RaIn2O4 (P2_1/m, monoclinic) / r2SCAN with spin–orbit coupling / r2SCAN band gap with spin-orbit coupling: 2.46 eV
niocalite Ca7NbSi4O17F / r2SCAN with spin–orbit coupling / r2SCAN band gap with spin-orbit coupling: 4.37 eV
Fr2AcAgCl6 (Fm-3m) / r2SCAN with spin–orbit coupling / r2SCAN band gap with spin-orbit coupling: 3.77 eV
SrGe(AsO4)2 (C2/m, monoclinic) / r2SCAN with spin–orbit coupling / r2SCAN band gap with spin-orbit coupling: 3.74 eV
Ca2AgP (P2_1/m, monoclinic) / r2SCAN with spin–orbit coupling / r2SCAN band gap with spin-orbit coupling: 0.31 eV
C10H12Cl2N4O2Zn (P-1, triclinic) / r2SCAN with spin–orbit coupling / r2SCAN band gap with spin-orbit coupling: 3.24 eV
C8H9NO4S (P-1, triclinic) / r2SCAN with spin–orbit coupling / r2SCAN band gap with spin-orbit coupling: 3.03 eV
NaAlCr2O8 (C2/m, monoclinic) / r2SCAN with spin–orbit coupling / r2SCAN band gap with spin-orbit coupling: 2.45 eV
In2SiSe3 (P-1, triclinic) / r2SCAN with spin–orbit coupling / r2SCAN band gap with spin-orbit coupling: 0.70 eV
ZrW2O8 (P213) / r2SCAN with spin–orbit coupling / r2SCAN band gap with spin-orbit coupling: 4.12 eV [experiment: band gap = 4.0 eV]
Cs3NaBe2Cl8 (P-3m1, trigonal) / r2SCAN with spin–orbit coupling / r2SCAN band gap with spin-orbit coupling: 6.27 eV
Ba2CaWN4 (Pmmn) / r2SCAN with spin–orbit coupling / r2SCAN band gap with spin-orbit coupling: 1.70 eV
CsSn2Br5 (I4/mcm, tetragonal) / r2SCAN with spin–orbit coupling / r2SCAN band gap with spin-orbit coupling: 2.56 eV [experiment: optical gap = 3.3 eV (powder, diffuse reflectance)]
Ga-jadeite (NaGaSi2O6) / r2SCAN with spin–orbit coupling / r2SCAN band gap with spin-orbit coupling: 5.32 eV
RbNaCeO3 (P2_1/m, monoclinic) / r2SCAN with spin–orbit coupling / r2SCAN band gap with spin-orbit coupling: 2.40 eV
ScWN3 (P2_1/m, monoclinic) / r2SCAN with spin–orbit coupling / r2SCAN band gap with spin-orbit coupling: 1.47 eV